Simulation summary

At the r²SCAN+rVV10 level, rock-salt yttrium(III) phosphide [Fm-3m] shows a volume of 22.7 Å³ per atom. As measured, YP (Fm-3m) has a volume of 22.69 Å³/atom (diffraction).

According to HSE06 hybrid DFT, HgZn2F6 [P-31m] has a calculated least direct gap of 4.34 eV.

According to r2SCAN meta-GGA, Na2Hg3S4 [Pbca] has a density of 5.96 g/cm³, an energy above competing phases of -1 meV/atom and a cohesive energy of 2.33 eV/atom.

At the r2SCAN meta-GGA level, SrCaSi2N4 [I-4] shows a density of 3.96 g/cm³ and a cohesive energy of 5.41 eV/atom.

According to r2SCAN meta-GGA, CaNi4Cd2 [P42/mnm] (remark: the magnetic order is undecided) has a largest atomic moment of 0.32 μB, a magnetisation of 0.00 T, a size of the spin polarisation at Fermi level of 0.0 % and a lead of parallel spins over the best other order of -2.9 meV per magnetic atom.

According to r2SCAN meta-GGA, Ca on Sm's site in SmTaO4 [C2/c] has a defect's Huang-Rhys factor of 24.4 and a room-temperature width of the acceptor's emission band of 0.69 eV.

According to r²SCAN+rVV10, MgCd3Te4 [P-43m] has a volume of 34.2 Å³ per atom.

According to r2SCAN meta-GGA, DyNiIn [P-62m] has a density of 9.40 g/cm³, an energy above competing phases of 5 meV/atom and a states at Fermi level of 0.91 per eV per atom.